Calculated properties

Calculations on Fe₂YLuLi₂H₁₂ (#216) (temperature: 300) with r2SCAN meta-GGA yield a c-axis phonon thermal conductivity κ_ph at room temperature (Boltzmann transport equation, r²SCAN meta-GGA) of 3.19 W/(m K).
Experimentally, ZnS (F-43m) has a thermal conductivity of 18.6 W/(m K) (polycrystal, 99.99% dense, 300 K, steady-state longitudinal heat flow). Calculations on zinc-blende ZnS (#216) (temperature: 300) with r²SCAN+rVV10 yield a c-axis phonon thermal conductivity κ_ph at room temperature (Boltzmann transport equation, r²SCAN meta-GGA) of 38.32 W/(m K).
Calculations on BeCl₂ (#137) (temperature: 300) with r²SCAN+rVV10 yield a c-axis phonon thermal conductivity κ_ph at room temperature (Boltzmann transport equation, r²SCAN meta-GGA) of 1.10 W/(m K).
Calculations on AlHg₂AgTe₄ (#7) (temperature: 300) with r²SCAN+rVV10 yield a c-axis phonon thermal conductivity κ_ph at room temperature (Boltzmann transport equation, r²SCAN meta-GGA) of 0.41 W/(m K).
With r2SCAN meta-GGA, we obtain for SiTe₂ (#43) (temperature: 300) a c-axis phonon thermal conductivity κ_ph at room temperature (Boltzmann transport equation, r²SCAN meta-GGA) of 0.22 W/(m K).
Calculations on MgGa2GeN4 (Pmn21) (temperature: 300) with r2SCAN meta-GGA yield a c-axis phonon thermal conductivity κ_ph at room temperature (Boltzmann transport equation, r²SCAN meta-GGA) of 98.43 W/(m K).
Calculations on AlPd₄Zn₁₄LiO₂₀ (#111) (temperature: 300, grain: 20) with r2SCAN meta-GGA yield a c-axis phonon thermal conductivity κ_ph at room temperature (Boltzmann transport equation, r²SCAN meta-GGA) of 10.22 W/(m K).
With r2SCAN meta-GGA, we obtain for Al₄GaAs₅ (#36) (temperature: 300) a c-axis phonon thermal conductivity κ_ph at room temperature (Boltzmann transport equation, r²SCAN meta-GGA) of 41.81 W/(m K).